{"formula": "MgPb", "sg": "C2/m", "xc": "PET-OMat-S (machine-learned potential)", "formation energy [eV per atom]": -0.04}
{"formula": "InGa2Al3As6", "sg": "Cm", "xc": "r2SCAN", "formation energy [eV per atom]": -0.51}
{"formula": "CuAl", "sg": "P4/mmm", "xc": "RPBE+D3", "remark": "doubtful: it includes the strain energy of another functional's geometry", "formation energy [eV per atom]": -0.16, "expt.": "CuAl (η2, C2/m): formation enthalpy -39.9 kJ/mol"}
{"formula": "MgCuAl₂", "sg": "Cmcm, No. 63", "xc": "PBEsol", "formation energy [eV per atom]": -0.19, "expt.": "formation enthalpy -63.22 kJ/mol"}